First-principles data

Experimentally, GeS (Pnma) has a volume of 20.48 Å³/atom (diffraction). At the DFT-LDA level, rock salt GeS shows a volume of 18.5 Å³/atom.
At the DFT (PBEsol) level, ordered Si0.5Sn0.5 in Cm shows a shortest distance from Sn to another atom of 2.530 Å.
According to DFT (PBEsol), MnFe2Pt3Ni6 in Pmm2 (+4.5% shear strain between [001] and [100]) has a mean distance to the nearest neighbour of 2.504 Å, a shortest distance from Mn to its first shell of neighbours of 2.527 Å and a longest distance from Mn to its first shell of neighbours of 2.681 Å.
As measured, unstrained LaAlO3 (R-3c) has a bulk modulus of 190 GPa. According to MACE-MPA-0 (machine-learned potential), cubic LaAlO3 in Pm-3m (on the lattice of YAlO3) has a bulk modulus of 267 GPa.
At the r²SCAN+rVV10 level, GaMn in P2_13 shows a theoretical band gap of 0.00 eV.
At the PET-OMat-S (machine-learned potential) level, C2Ge2Pb3Sn in P3m1 (remark: without LO-TO splitting) shows a highest zone-center phonon of 449 cm-1.
According to HSE06 hybrid DFT, CdZn4O5 in I-4m2 has a theoretical smallest direct gap of 1.860 eV.
According to RPBE, CoCuIn2Li4 in R3m has a theoretical band gap of 0.00 eV.
As measured, Ag2AlLi (Fm-3m) has a volume of 15.74 Å³/atom (diffraction). According to DFT (PBE), Ag2AlLi in P4/mmm (67% unlike-species pairs, P4/mmm ordering) has a volume of 15.9 Å³/atom.
According to r2SCAN meta-GGA, CoMgO2 in P3m1 (remark: not the ground state) has a largest spin moment on one atom of 2.644 μB.
At the DFT (PBE) level, a 2D sheet of GaN shows a mean distance to the nearest neighbour of 1.854 Å, a height between the outermost atoms of 0.000 Å, a lattice constant a of 3.211 Å and a mean distance from the Ga site to its 3 nearest neighbours of 1.854 Å.
At the PET-MAD-S 1.6 (machine-learned potential) level, As2BaHgSr in P3m1 (+1.5% strain applied along the [1-100] axis) shows a volume of 31.0 Å³/atom.